Calculated properties

crystal	symmetry	case	theory	remark	result	experiment
Rb$_{2}$TeCl$_{3}$Br$_{3}$	R3m, rhombohedral	-	DFT-PBEsol	-	m$_{h}$* (harmonic average over directions) 1.621 m0	-
cubic CsTlCl$_{3}$	Fm-3m, cubic	uniaxial strain ∥ [111]: +1.5%	DFT (LDA)	-	cell volume per atom 32 Å^3/atom	-
B2NP	P3m1	-	DFT-PBEsol	without LO-TO splitting	highest Γ-point phonon frequency 962 cm⁻¹	-
LaYCo$_{4}$Au$_{4}$As$_{4}$	Pm, monoclinic	uniaxial strain ∥ [100]: +2%	DFT-PBEsol	-	density of states within about 0.4 eV of the Fermi energy 0.751 states/eV per atom; spin polarization around the Fermi energy -18.65 %; largest local spin magnetic moment μ$_{spin}$ 0.551 Bohr magnetons; total energy per atom referenced to zero strain 2.021 meV per atom; σ (uniaxial, tension positive) 1.995 GPa	-
full-Heusler AlTaFe2	Fm-3m	-	DFT-PBEsol	-	Poisson's ratio (Voigt–Reuss–Hill average) 0.244; longitudinal sound velocity v$_{l}$ (polycrystalline) 6.423 km s⁻¹; transverse wave speed c$_{T}$ in a polycrystalline solid 3.740 km s⁻¹; elastic-constant Debye temperature T$_{D}$ 532.5 K	-
InGaZnO$_{4}$	R3m, rhombohedral	-	SevenNet-l3i5 (machine-learned potential)	without LO-TO splitting	highest Γ-point phonon frequency 600 cm⁻¹	-
InN	P-6m2, hexagonal	-	DFT-PBE	-	cell volume per atom 13 Å^3/atom	InN (P63mc): volume = 15.39 Å³/atom (diffraction)
MgGa$_{2}$P$_{2}$	P6$_{3}$/mmc, hexagonal	-	DFT-PBE	without LO-TO splitting	highest Γ-point phonon frequency 309 cm⁻¹	-